When hexagonal Y$_{2}$O$_{3}$ (P$\bar{3}$m1) is calculated with LDA+SOC, the calculated smallest direct gap is 4.680 eV. Experiment gives Y2O3 (Ia-3) a band gap of 5.5 eV.

When GaAl3P4 (Pmm2) (-1.5% biaxial strain in the (100) plane) is calculated with DFT-PBEsol, the calculated smallest direct gap is 1.241 eV.

We ran DFT (LDA) on C17H13F3O5S (P-1) (at 0.5 GPa) and found that its calculated smallest direct gap is 1.687 eV.

When ordered GaTe$_{0.5}$Se$_{0.5}$ (Ima2) (+1.5% biaxial strain in the (001) plane) is calculated with GW (G0W0 from HSE06), the calculated smallest direct gap is 0.722 eV. Measurements on GaTe0.5Se0.5 (alloy, monoclinic, C2/m) find a band gap of 1.8 eV (nanostructure, photoluminescence).

We ran hybrid DFT (HSE06) on Cu$_{2}$GaScO$_{4}$ (P$\bar{3}$m1) and found that its calculated smallest direct gap is 3.653 eV.

When Na$_{2}$H$_{4}$InO$_{4}$Br (P4/nmm) is calculated with GW (G0W0 from r2SCAN), the calculated smallest direct gap is 6.119 eV.

When LiGaSe$_{2}$ (P$\bar{4}$m2) is calculated with hybrid DFT (HSE06), the calculated smallest direct gap is 2.357 eV. Experimentally, LiGaSe2 (Pna21) has a band gap of 3.34 eV (single crystal, 298 K).

We ran HSE12 on CaGaNO (Pca2$_{1}$) and found that its calculated smallest direct gap is 3.470 eV.

When MgCd6S7 (R3m) is calculated with hybrid DFT (HSE06), the calculated smallest direct gap is 2.349 eV.

When a sheet of NbSe2Cl2 (-2% uniaxial strain in its plane, at right angles to a shortest lattice vector) is calculated with hybrid DFT (HSE06), the calculated smallest direct gap is 2.233 eV, the energy difference ΔE with respect to the unstrained lattice is 2.813 meV atom⁻¹ and the uniaxial membrane stress (negative in compression) is -1.183 N/m.

We ran hybrid DFT (HSE06) on CdBe2S3 (Cc) and found that its calculated smallest direct gap is 4.189 eV and its median energy of optical excitations is 8.017 eV.

We ran evGW@r2SCAN on C4H9PO4Se (Pc) (at 2 GPa) and found that its calculated smallest direct gap is 7.256 eV.

We ran DFT (r2SCAN) on Ag2Br4KRb5 (C2/m, no. 12) and found that its calculated smallest direct gap is 2.244 eV.

When PbTiS$_{3}$ (Pm$\bar{3}$m) is calculated with TASK (remark: doubtful: the gap is so narrow that the bands may be crossed or inverted), the calculated smallest direct gap is 1.086 eV.

When C$_{3}$H$_{9}$ClSi (P2$_{1}$/m) (+3% biaxial strain in the (100) plane) is calculated with r2SCAN+rVV10, the calculated smallest direct gap is 6.250 eV.

We ran RS-DDH on C9H5N (P-1) (at 1 GPa) and found that its calculated smallest direct gap is 5.030 eV.

We ran hybrid DFT (HSE06) on HfZrSi$_{2}$O$_{8}$ (Pm) and found that its calculated smallest direct gap is 6.067 eV.

When beta-AgBiSe$_{2}$ is calculated with hybrid DFT (HSE06), the calculated smallest direct gap is 1.516 eV and the median energy of optical excitations is 3.209 eV.

We ran GW (G0W0 from r2SCAN) on Sc$_{2}$S$_{2}$Te (Immm) and found that its calculated smallest direct gap is 2.671 eV.

When C$_{20}$H$_{17}$ClN$_{2}$O$_{4}$ (P1) (at 4 GPa) is calculated with HSE06+D3, the calculated smallest direct gap is 4.073 eV and the orientationally averaged effective hole mass (harmonic average) is 2.403 m₀.

When In$_{3}$AlP$_{3}$As (Pm) is calculated with PBEsol+D3(BJ), the calculated smallest direct gap is 0.662 eV.

When Ag$_{2}$GeS$_{3}$ (Cmc2$_{1}$) (+2.4% biaxial strain in the (100) plane) is calculated with SCAN0, the calculated smallest direct gap is 2.616 eV. As measured, unstrained Ag2GeS3 (Cmc21) has a smallest direct gap of 2.13 eV (powder, UV-vis diffuse reflectance).

We ran DFT-PBEsol on K2NiF4-type Ca$_{2}$GeO$_{4}$ (I4/mmm) (+1.5% biaxial strain in the (001) plane, other dimensions held) and found that its calculated smallest direct gap is 3.517 eV.

We ran DFT (LDA) on BN (F$\bar{4}$3m) and found that its calculated smallest direct gap is 8.765 eV. Experiment gives BN (hexagonal (layered), P63/mmc) a smallest direct gap of 6.42 eV (film, 300 K, photocurrent excitation spectroscopy).

We ran HSE12 on CsCN (R3m) and found that its calculated smallest direct gap is 7.578 eV.

When SeO$_{2}$ (Fdd2) is calculated with revM06, the calculated smallest direct gap is 6.781 eV.

We ran r2SCANh on Cu4Sb4Se3STe4 (Pm) (-1% biaxial strain in the (001) plane) and found that its calculated smallest direct gap is 1.059 eV.

We ran GW (G0W0 from HSE06) on C$_{4}$H$_{11}$NO$_{2}$Se (Pmn2$_{1}$) (on the lattice of C4H11NO2S) and found that its calculated smallest direct gap is 7.632 eV.

When C$_{8}$O$_{4}$Te$_{2}$ (Pnnm) is calculated with vdW-DF-cx, the calculated smallest direct gap is 0.847 eV.

We ran hybrid DFT (HSE06) on hexagonal GaP and found that its calculated smallest direct gap is 2.169 eV and its orientationally averaged effective hole mass (harmonic average) is 0.284 m₀. In the lab, GaP (F-43m) shows a hole mass of 0.6 m_e (single value). In the lab, GaP (P63mc) shows a band gap of 2.19 eV (nanostructure, film, 10 K, photoluminescence excitation).

When C6H2F4O2 (P21/c) (+2% biaxial strain in the (010) plane) is calculated with GLLB-SC, the calculated smallest direct gap is 5.231 eV.

We ran vdW-DF-cx on HfSe$_{2}$ (R$\bar{3}$m) and found that its calculated smallest direct gap is 1.366 eV. In experiments on HfSe2 (1T, P-3m1), the smallest direct gap is 2.02 eV (reflectivity).